1. KIn3I8 (C2/m): r2SCAN+rVV10 average Bader volume of K 24.5 Å^3, average Bader volume of In 25.9 Å^3, average Bader volume of I 52.7 Å^3
2. Bi2 N1 Sc4 (No. 139): r2SCAN elastic stiffness constant C11 150 GPa, elastic stiffness constant C12 42.5 GPa, elastic stiffness constant C13 38.9 GPa, elastic stiffness constant C33 163 GPa, elastic stiffness constant C44 22.2 GPa, elastic stiffness constant C66 57.8 GPa
3. F1 K1 Nb4 O5 (No. 123): r2SCAN electric field gradient V_zz at K -1.07 ×10²¹ V/m², EFG asymmetry parameter η at the K site 0.00, absolute value of eQV_zz/h at the potassium nucleus 1.56 MHz, max. NQR freq. (K) 0.779 MHz, electric field gradient V_zz at F 8.48 ×10²¹ V/m², EFG asymmetry parameter η at the F site 0.00
4. Cl2 Cu3 F6 Ge1 (No. 12): r2SCAN+U calculated width of the forbidden gap in the insulating spin sub-band 3.07 eV
5. BaNiPdGa (R3m): r2SCAN E_f -0.49 eV per atom
6. Cl8 Cs1 Fe2 Pd1 (No. 12): r2SCAN+U+rVV10 shifted to the HSE06 gap refractive index along the b axis at 589 nm 0.34, refractive index at 589 nm in a direction 7° from the a axis 2.14, principal refractive index at 589 nm (axis nearly normal to the ab plane) 1.99
7. CsRb2AsCl6 (P21/c): r2SCAN+rVV10 absolute value of eQV_zz/h at the rubidium nucleus 10.3 MHz, max. NQR freq. (Rb) 5.36 MHz, electric field gradient V_zz at As -1.25 ×10²¹ V/m², EFG asymmetry parameter η at the As site 0.62, absolute value of eQV_zz/h at the arsenic nucleus 9.38 MHz, max. NQR freq. (As) 4.99 MHz
8. Al1 B2 Li1 O5 (No. 15): r2SCAN electron effective mass for density of states calculations 0.59 m0, effective DOS N_c (T = 300 K) 1.1e+19 cm^-3, ΔE to next CB 1.68 eV, effective mass (holes) 6.5 m0, DOS effective mass m*_DOS (holes) 10 m0, 300 K effective density of valence-band states N_V 7.9e+20 cm^-3
9. Al1 Au1 Mg1 (No. 189): r2SCAN ⟨q_Bader⟩(Mg) 1.61 e, ⟨q_Bader⟩(Au) -3.13 e, ⟨q_Bader⟩(Al) 1.52 e
10. Ba2 O11 Te2 V2 (No. 11): r2SCAN B_0 46 GPa
11. AgBiSe2 (P-3m1): r2SCAN+rVV10 average Bader volume of Ag 19.3 Å^3, average Bader volume of Bi 23.4 Å^3, average Bader volume of Se 28.2 Å^3
12. Ag1 Pd4 Te1 (No. 11): r2SCAN L* (CIELAB colour) 79, a* 3, b* (CIELAB color) 2, C* 3
13. Ca1 Ga2 Ni4 (No. 136): r2SCAN absolute value of eQV_zz/h at the nickel nucleus 5.51 MHz, max. NQR freq. (Ni) 3.08 MHz, electric field gradient V_zz at Ga 9.72 ×10²¹ V/m², EFG asymmetry parameter η at the Ga site 0.20, absolute value of eQV_zz/h at the gallium nucleus 40.2 MHz, max. NQR freq. (Ga) 20.2 MHz
14. Br6 Co1 Cs1 Y1 (No. 5): r2SCAN+U+rVV10 electron effective mass for density of states calculations 9.2 m0, effective DOS N_c (T = 300 K) 7e+20 cm^-3, energy of the next same-spin conduction band above the lowest conduction band 0.44 eV, exchange splitting between the conduction band minima of the two spin channels 1.35 eV, effective mass (holes) 5.1 m0, DOS effective mass m*_DOS (holes) 4.5 m0
15. Mg2 Pt1 Rh2 Sc5 (No. 127): r2SCAN average Bader volume of Sc 13.0 Å^3, average Bader volume of Mg 16.2 Å^3, average Bader volume of Rh 35.9 Å^3, average Bader volume of Pt 34.6 Å^3
16. La5FeAg2 (Pbam): r2SCAN D(E_F) 0.82 per eV per atom
17. C4SBr4 (Pc): r2SCAN+rVV10 volume per atom 22.0 Å³ per atom [experiment: C4SBr4 (Pca21): volume 23.19 Å³/atom (200 K, diffraction)]
18. Ag1 Al1 Hf1 Pd1 (No. 216): r2SCAN E_f -0.47 eV per atom
19. SrSc2Pt2 (I4/mmm): r2SCAN ε_2^inter(0.5 eV) 49, ε_2^inter(0.75 eV) 33, ε_2^inter(1 eV) 21, ε_2^inter(1.25 eV) 16, ε_2^inter(1.5 eV) 17, ε_2^inter(2 eV) 15
20. In5 Mg1 Y6 (No. 65): r2SCAN electric field gradient V_zz at Mg 0.05 ×10²¹ V/m², EFG asymmetry parameter η at the Mg site 0.71, absolute value of eQV_zz/h at the magnesium nucleus 0.240 MHz, max. NQR freq. (Mg) 0.067 MHz
21. Ca11 Fe2 N10 (No. 8): r2SCAN shifted to the HSE06 gap calculated E_onset − E_g 0.49 eV, direct-transition absorption onset at α = 10 × 10⁴ cm⁻¹ 2.96 eV, optical absorption coefficient for vertical transitions at a wavelength of 589 nm 1.5 per μm, limiting efficiency of a 0.5-micrometre-thick solar cell based on the direct absorption spectrum 18.7 %
22. PdPtBi6 (R-3): r2SCAN+rVV10 electric field gradient V_zz at Pd 2.49 ×10²¹ V/m², EFG asymmetry parameter η at the Pd site 0.00, absolute value of eQV_zz/h at the palladium nucleus 39.8 MHz, max. NQR freq. (Pd) 11.9 MHz, electric field gradient V_zz at Bi -21.3 ×10²¹ V/m², EFG asymmetry parameter η at the Bi site 0.49
23. NbV3Sn2C2 (P3m1): r2SCAN 5p orbital population per Sn atom (occupied states) 2.8, centroid of the occupied Sn 5p PDOS (E_F = 0) -3.89 eV, 2p orbital population per C atom (occupied states) 3.3, centroid of the occupied C 2p PDOS (E_F = 0) -4.56 eV
24. CuHfNS (R-3m): r2SCAN hole effective mass in the ab plane 1.2 m0, effective hole mass along the crystallographic c axis 3.7 m0